DFT results

r²SCAN+D4 predicts that In2AlP2As (P3m1) has an enthalpy of formation of -0.45 eV atom⁻¹.

GLLB-SC predicts that SnPb2SeTe2 (Imm2) has a calculated bandgap of 1.23 eV.

AM05 predicts that RbNaSeO4 (P-3m1) has a calculated minimum direct band gap of 3.131 eV.

SevenNet-l3i5+D3(BJ) (machine-learned potential) predicts that ordered In1.5Al0.5O3 (R3) has a minimum optical phonon frequency ω_min at the Γ point (imaginary modes negative) of 132.4 1/cm.

SevenNet-0 (machine-learned potential) predicts that MoCuCo2 (P4/mmm) (remark: doubtful: it relaxed to a cell whose proportions differ from the given one's by over 8%) has a bulk modulus K of 224 GPa.

DFT (PBE) gives KYS2 (R-3m) (+3% (0001) biaxial strain, out-of-plane dimension fixed) an E(ε) − E(0) of 15.95 meV atom⁻¹ and a mean biaxial stress (tension positive) of 3.067 GPa.

DFT (PBE) gives KSrAu2Al2 (Cm) a ρ_calc of 6.315 g/cm3, an average nearest-neighbor distance ⟨dNN⟩ of 2.826 angstrom, a unit cell dimension a of 10.95 angstrom, a unit cell dimension b of 4.943 angstrom, a c of 7.709 angstrom and a β (conventional cell) of 133.6 degrees.

GFN1-xTB (tight binding) predicts that W3ReS4Se4 (P3m1) (ε_biax = -2% in the (0001) plane) has a density of electronic states g(E) within roughly 0.4 eV on either side of the Fermi level of 0.290 states/eV per atom.

DFT (PBEsol) gives Ru2PtNi (P3m1) (-1.5% (0001) biaxial strain, out-of-plane dimension fixed) (remark: doubtful: the k-mesh, or the interpolation on it, may be too coarse) a density of electronic states g(E) within roughly 0.2 eV on either side of the Fermi level of 1.273 states/eV per atom.

MACE-MPA-0+D3(BJ) (machine-learned potential) gives 2H-WSe2 (P63/mmc) (+3% biaxial strain in the (0001) plane, other dimensions held) an E(ε) − E(0) of 24.23 meV atom⁻¹ and a mean biaxial stress (tension positive) of 5.939 GPa.

DFT (PBE) gives Ge2Bi2S2Te3 (Cm) an enthalpy of formation of -0.12 eV atom⁻¹.

DFT (PBEsol) gives ordered Sn0.25Ge0.75O2 (P2) ([001] axis strained by +2%, remaining dimensions unchanged) (remark: doubtful) a harmonic mean of the directional hole effective masses of 2.008 mₑ.

DFT (PBEsol) predicts that Ga2AlP3 (P3m1) has a volume of 20.2 Å^3/atom.

DFT (r2SCAN) predicts that Sn3Ge2SiN8 (Pm) (+2% biaxial strain in the (001) plane) has a volume of 14.4 Å^3/atom.

DFT (r2SCAN) gives RuRh (R-3m) (ε_biax = -2.25% in the (11-20) plane) a volume of 13.2 Å^3/atom.

PET-OMAD-S+D3(BJ) (machine-learned potential) predicts that rutile magnesium fluoride (ε_biax = -3.6% in the (001) plane) has a volume of 10.3 Å^3/atom. In experiments on unstrained MgF2 (P42/mnm), the volume is 10.73 Å³/atom (diffraction).

PBE+D3(BJ) predicts that BiSb5Te9 (Cm) (ε_biax = +2.4% in the (001) plane) has a unit cell dimension a of 22.84 angstrom, a unit cell dimension b of 4.393 angstrom, a c of 10.97 angstrom, a ρ_calc of 6.692 g/cm3, an average nearest-neighbor distance ⟨dNN⟩ of 3.057 angstrom and a shortest Te–neighbor distance in the first coordination shell of 3.013 angstrom.

DFT (PBE) predicts that a free-standing 2D crystal of MoSeTe (ε_biax = +2.4% in plane) has a CBM effective mass of 0.51 mₑ.

DFT (PBEsol) gives SnSb2Te4 (I-4m2) a unit cell dimension a of 6.110 angstrom, a c of 12.18 angstrom, a ρ_calc of 6.372 g/cm3 and an average nearest-neighbor distance ⟨dNN⟩ of 3.039 angstrom. Experimentally, SnSb2Te4 (trigonal, R-3m) has a density of 6.493 g/cm³ (calculated from lattice parameters).

DFT (PBE) predicts that Ti2V2Pt4B7 (I4/mmm) has a unit cell dimension a of 11.39 angstrom and a c of 5.145 angstrom.

DFT (LDA) gives Ge3Si (P3m1) (+1.5% biaxial strain in the (0001) plane, other dimensions held) (remark: without LO-TO splitting) a highest optical phonon frequency at Γ of 396 1/cm.

DFT (PBEsol) predicts that NbZrGe2O8 (P-4m2) (under 6 GPa pressure) has a unit cell dimension a of 3.431 angstrom, a c of 10.35 angstrom, a ρ_calc of 6.234 g/cm3, an average nearest-neighbor distance ⟨dNN⟩ of 1.938 angstrom, a shortest O–neighbor distance in the first coordination shell of 1.894 angstrom and a first-shell O bond distance (max.) of 1.991 angstrom.

SevenNet-0 (machine-learned potential) predicts that ordered Mg0.5Zn0.5GeO3 (R3) (ε_biax = +1.5% in the (0001) plane) has a volume of 10.4 Å^3/atom.

DFT (PBEsol) predicts that Ga2AlAs3 (Imm2) (+2% biaxial strain in the (001) plane, other dimensions held) has an average nearest-neighbor distance ⟨dNN⟩ of 2.484 angstrom, a shortest Al–neighbor distance in the first coordination shell of 2.486 angstrom and a first-shell Al bond distance (max.) of 2.491 angstrom.

DFT (PBE) gives TiVGe2Si2 (F222) (under uniaxial strain of +0.8% in the [100] direction) a density of electronic states g(E) within roughly 0.2 eV on either side of the Fermi level of 0.371 states/eV per atom, an E(ε) − E(0) of 0.768 meV atom⁻¹ and a uniaxial stress (tension positive) of 2.083 GPa.

MACE-MPA-0 (machine-learned potential) gives manganese telluride (P6_3/mmc) (under uniaxial strain of -1% in the [11-20] direction) (remark: not the ground state) a volume of 23.9 Å^3/atom. When unstrained MnTe (Fm-3m) is measured, the volume is 26.73 Å³/atom (diffraction).

DFT (r2SCAN) predicts that CrFePtPd (Pmm2) (+2.25% shear, axes [001] and [010]) has a magnetic moment per atom of 0.00 Bohr magnetons per atom.

HSE06@PBE gives NaLiNb2O6 (R3) (+3.6% biaxial strain in the (0001) plane) a calculated bandgap of 4.88 eV.

DFT (r2SCAN) predicts that Ca2BiTaO6 (I4/m) has a harmonic mean of the directional hole effective masses of 0.490 mₑ.

DFT (PBEsol) gives barium chloride (Pnma) (ε_biax = -2.4% in the (001) plane) (remark: without LO-TO splitting) a highest optical phonon frequency at Γ of 210 1/cm.

DFT (LDA) predicts that PdNiSi2 (Pmn2_1) has a density of electronic states g(E) within roughly 0.2 eV on either side of the Fermi level of 0.292 states/eV per atom.

DFT (PBE) gives Co2PBr (P-6m2) (-1.5% (0001) biaxial strain, out-of-plane dimension fixed) an average electron speed at the Fermi level of 2.157 10⁵ m/s, an E(ε) − E(0) of 5.814 meV atom⁻¹ and a mean biaxial stress (tension positive) of -4.338 GPa.